Computed values

With r2SCAN+rVV10, we obtain for zirconium titanium selenide (ZrTiSe4) [P2/c] an ε_s of 80.4.

Calculations on smirnite (Bi2O2(TeO3)) with r2SCAN+rVV10 yield an ε_s of 31.3. In the lab, it shows a static permittivity of 62 (single crystal, along a, 295 K, AC dielectric measurement).